DFT results

beta-Zr2N2S by PET-MAD-S 1.6 (machine-learned potential) -> shear modulus (Hill average) 56.89 GPa, Young's modulus (Hill average) 152.5 GPa, elastic constant C11 253.0 GPa, elastic constant C12 158.6 GPa, elastic constant C13 89.58 GPa, elastic constant C33 260.3 GPa
ZrSiC2 in R3m, no. 160 by PET-MAD-S 1.6 (machine-learned potential) (remark: doubtful: the cell is unstable against strain in DFT) -> shear modulus (Hill average) 62.28 GPa, Young's modulus (Hill average) 165.0 GPa, elastic constant C11 274.4 GPa, elastic constant C12 74.72 GPa, elastic constant C13 94.44 GPa, elastic constant C33 346.7 GPa
HfWCN in P3m1 by PET-OMAD-S (machine-learned potential) -> shear modulus (Hill average) 172.4 GPa, Young's modulus (Hill average) 430.6 GPa, elastic constant C11 523.8 GPa, elastic constant C12 140.4 GPa, elastic constant C13 154.6 GPa, elastic constant C33 639.7 GPa
Al2NP in P3m1, no. 156 by DFT (PBEsol) -> shear modulus (Hill average) 51.62 GPa, Young's modulus (Hill average) 134.2 GPa, elastic constant C11 173.2 GPa, elastic constant C12 83.81 GPa, elastic constant C13 62.77 GPa, elastic constant C33 248.8 GPa
Bi2RuAlO6 in R-3, no. 148 by MACE-MPA-0 (machine-learned potential) -> shear modulus (Hill average) 46.96 GPa, Young's modulus (Hill average) 123.8 GPa, Poisson's ratio (Hill average) 0.318, longitudinal speed of sound in a polycrystal 4.463 km/s, transverse speed of sound in a polycrystal 2.305 km/s, elastic Debye temperature 335.0 K
In3AlN4 in P3m1, no. 156 by GFN1-xTB (tight binding) -> shear modulus (Hill average) 30.14 GPa, Young's modulus (Hill average) 80.38 GPa, elastic constant C11 123.7 GPa, elastic constant C12 59.26 GPa, elastic constant C13 55.21 GPa, elastic constant C33 137.4 GPa
Hf2CoPd3Si4 in C222 by MACE-MPA-0 (machine-learned potential) -> shear modulus (Hill average) 63.71 GPa, Young's modulus (Hill average) 171.1 GPa, Poisson's ratio (Hill average) 0.343, longitudinal speed of sound in a polycrystal 5.338 km/s, transverse speed of sound in a polycrystal 2.610 km/s, elastic Debye temperature 353.5 K
wurtzite GaAs in P63mc by MACE-MPA-0 (machine-learned potential) -> shear modulus (Hill average) 31.76 GPa, Young's modulus (Hill average) 82.08 GPa, elastic constant C11 110.8 GPa, elastic constant C12 50.29 GPa, elastic constant C13 32.55 GPa, elastic constant C33 140.6 GPa; vs expt.: GaAs (F-43m): Young's modulus 118 GPa; GaAs (phase not stated): shear modulus 46.6 GPa (isotropic average)
Mg6WSeO12 in R-3, no. 148 by DFT (PBEsol) -> shear modulus (Hill average) 76.72 GPa, Young's modulus (Hill average) 195.2 GPa, elastic constant C11 251.9 GPa, elastic constant C12 86.56 GPa, elastic constant C13 95.96 GPa
layered hexagonal AlN in P63/mmc, started as P63/mmc by MACE-MPA-0 (machine-learned potential) -> shear modulus (Hill average) 124.5 GPa, Young's modulus (Hill average) 314.9 GPa, energy relative to the zinc blende structure 109.7 meV/atom, Poisson's ratio (Hill average) 0.265, longitudinal speed of sound in a polycrystal 10.63 km/s, transverse speed of sound in a polycrystal 6.013 km/s; vs expt.: AlN (P63mc): shear modulus 131 GPa (ceramic, average over several tests, plate impact tests), Young's modulus 310 GPa (ceramic, 99.8% pure), Poisson's ratio 0.234 (polycrystal, ultrasonic), longitudinal speed of sound 11350 m/s; AlN (wurtzite, P63mc): transverse speed of sound 6333 m/s
cadmium thiogallate (CdGa2S4) by PET-OMAD-S (machine-learned potential) -> shear modulus (Hill average) 22.51 GPa, Young's modulus (Hill average) 56.82 GPa, elastic constant C11 59.41 GPa, elastic constant C12 26.12 GPa, elastic constant C13 32.74 GPa, elastic constant C33 56.63 GPa
YPdGa2 in Cmmm, no. 65 by PET-OMAD-S (machine-learned potential) -> shear modulus (Hill average) 31.83 GPa, Young's modulus (Hill average) 85.69 GPa